Computed values

DFT-LDA predicts that a (10-10) film of FeSe (about 10 Å thick, with S for the outermost Se) has an electron work function of 5.23 eV.
DFT-LDA predicts that Sn4Pt(001) surface (space group Ccce) (6.5 Å film) has an electronic DOS in a window of about ±0.2 eV centered on the Fermi energy of 0.521 states/eV per atom.
r²SCAN+D3(BJ) predicts that a neutral Mo interstitial in ordered W0.5Mo0.5S0.5Se1.5 (space group Cm) (24-atom cell, from the pure elements) (remark: doubtful: it includes the strain energy of another functional's geometry) has a defect formation energy of 3.15 eV.
rev-vdW-DF2 gives Sb substituting for W in NbWSe2Te2 (space group P-6m2) (1 in 4) an electronic DOS in a window of about ±0.4 eV centered on the Fermi energy of 0.547 states/eV per atom.
optB86b-vdW predicts that fcc Ir(001) surface (space group Fm-3m) (11.5 Å film) has an electronic DOS in a window of about ±0.2 eV centered on the Fermi energy of 0.945 states/eV per atom.
DFT-LDA predicts that a sheet of SnNbSeS3 (space group Pm) (2 layers) (remark: doubtful: it includes the strain energy of another functional's geometry) has a cleavage energy Ecl of 0.30 J m-2.
PET-OMat-S (machine-learned potential) predicts that a neutral vacant S site (next to 1 Mg and 3 Zn) in ordered Mg0.5Zn0.5S0.75Se0.25 (space group P3m1) (32-atom cell, from the pure elements) has a defect formation energy of 3.71 eV.
DFT-LDA predicts that a sheet of InTe (space group P63/mmc) (2 layers) has a valence band maximum below the vacuum level of 5.13 eV.
r2SCAN meta-GGA gives Cd4CsP3(11-20) surface (space group R-3m) (8.7 Å film) a surface energy σ of 0.44 J m-2.
DFT (PBEsol) gives TaNaN2(11-20) surface (space group R-3m) (4.7 Å film) a surface energy σ of 2.21 J m-2.
vdW-DF-cx predicts that ordered Mg0.25Cd0.25Zn0.5S(11-20) surface (space group R3m) (7.8 Å film) (remark: doubtful: it includes the strain energy of another functional's geometry) has a surface energy σ of 0.64 J m-2.
LAK gives RhRu3 (space group Imm2) (remark: doubtful: it includes the strain energy of another functional's geometry) a ΔE_mix vs. P63/mmc Ru and P63/mmc Rh of 10.77 meV atom⁻¹.
PBE+rVV10L predicts that a sheet of NbSeTe (space group P-3m1) (1 layer) has an electronic DOS in a window of about ±0.2 eV centered on the Fermi energy of 1.038 states/eV per atom.
PBE+D3(BJ) predicts that Cl substituting for O (site 2 of 3) in CrO3 (space group Ama2) (1 in 24) has a lattice parameter a of 5.787 Å, a b-axis lattice constant of 8.800 Å, a lattice constant c of 4.731 Å, a ⟨dNN⟩ at the dopant site of 2.149 Å and a relative change in volume per atom of 3.373 %.
SevenNet-0 (machine-learned potential) gives TiNbO4(100) surface (space group I-4m2) (5.9 Å film) a surface energy σ of 0.65 J m-2.
rVV10 predicts that PbFCl-type SrFBr(100) surface (4.2 Å film) (remark: doubtful: it includes the strain energy of another functional's geometry) has a surface energy σ of 0.39 J m-2.
HSE06 hybrid DFT predicts that ordered PbS0.5Te0.5 (space group R-3m) has a computed band gap Eg of 0.85 eV.
DFT (PBEsol) gives Te substituting for Sb (next to 3 Ga and 1 In) in InGaSb2 (space group P3m1) (25% Te) a lattice parameter a of 4.570 Å, a lattice constant c of 7.183 Å, a ⟨d⟩ from the doped site to its 4 NNs of 2.762 Å and a relative change in volume per atom of 2.834 %.
SCAN gives Cl substituting for C (next to 4 Hf and 2 Ta) in Hf4TaC5 (space group I4/m) (20% Cl) an electronic DOS in a window of about ±0.4 eV centered on the Fermi energy of 0.363 states/eV per atom.
DFT (PBEsol) gives the (100) surface of Hf4N3 (space group I4/mmm) (4.5 Å film) a mean nearest-neighbor separation of 2.206 Å, an extent of the slab's atomic coordinates along the surface normal of 2.481 Å and a min. internuclear distance of 2.160 Å.
DFT (PBEsol) predicts that a neutral vacant N site in rock-salt HfN (32-atom cell, N-rich) (remark: doubtful) has a defect formation energy of 3.58 eV.
rev-vdW-DF2 predicts that Al3CoRu2(100) surface (space group Cmmm) (8.3 Å film) (remark: doubtful: it includes the strain energy of another functional's geometry) has a surface energy σ of 2.53 J m-2.
SevenNet-l3i5 (machine-learned potential) predicts that TaNdO4 (space group P2/c) has a cell volume per atom of 13.5 A^3/atom. When TaNdO4 (C2/c) is measured, the volume is 13.06 Å³/atom (diffraction).
DFT (PBE) gives ZrTa4C5 (space group C2/m) an electronic DOS in a window of about ±0.4 eV centered on the Fermi energy of 0.298 states/eV per atom.
PET-OMAD-S (machine-learned potential) gives Hf5Zr3C2N6 (space group Pm) a G_VRH of 151.7 GPa, a Young's modulus (Voigt–Reuss–Hill average) of 377.6 GPa, a max. Γ phonon freq. (computed cell) of 640.2 cm⁻¹, a mixing enthalpy with respect to R-3m Hf4CN3 and R-3m Zr4CN3 of 0.887 meV atom⁻¹, a νH of 0.244 and a longitudinal sound velocity vl (polycrystalline) of 6.311 km/s.
HSE06@PBE predicts that α-GeSe (space group Pnma) has a computed lowest direct bandgap of 1.352 eV. As measured, it has a smallest direct gap of 1.15 eV (single crystal, room-temperature absorption).
DFT (PBE) gives SnHfO4 (space group I41/amd) a cell volume per atom of 13.3 A^3/atom.
DFT (PBEsol) gives Ag3CsS2(100) surface (space group C2/m) (7.3 Å film) a computed lowest direct bandgap of 0.965 eV.
r2SCAN meta-GGA gives scheelite-type YAsO4(001) surface (8.4 Å film) a surface energy σ of 0.92 J m-2.
r2SCAN meta-GGA gives ordered GaAs0.8Sb0.2(11-20) surface (space group R3m) (6.1 Å film) a valence band maximum below the vacuum level of 5.11 eV.
RPBE gives the (100) surface of TiPtSi2 (space group Pmn21) (8.0 Å film) an electron work function of 4.14 eV.
DFT (PBEsol) predicts that a (100) slab of cassiterite (SnO2) (11.9 Å film) has an E_vac − E_CBM of 6.61 eV. Experimentally, SnO2 (P42/mnm) has an electron affinity of 4.8 eV.